Simulation summary

rev-vdW-DF2 predicts that a neutral Sn-on-S antisite (next to 3 Sn) in SnPtS2Se2 [P3m1] (24-atom cell, from the pure elements) has a ΔE$_{f}$ of 1.58 eV. revPBE gives tetragonal AlZnMn$_{2}$(110) [#123] (film thickness 5.8 Å) a density of electronic states g(E) within roughly 0.2 eV on either side of the Fermi level of 0.778 states/eV per atom, a spin polarization near the Fermi level of -19.88 % and a highest spin moment of any atom of 3.213 Bohr magnetons. GGA-PBE predicts that a sheet of Hf3SSe5 [Cm] (2 layers) has an ionization potential (IP) of 5.84 eV. PET-MAD-S 1.6 (machine-learned potential) gives chalcopyrite AgGaSe2 [I-42d] a volume of 24.9 Å3/atom. Measurements on it find a volume of 24.26 Å³/atom (diffraction).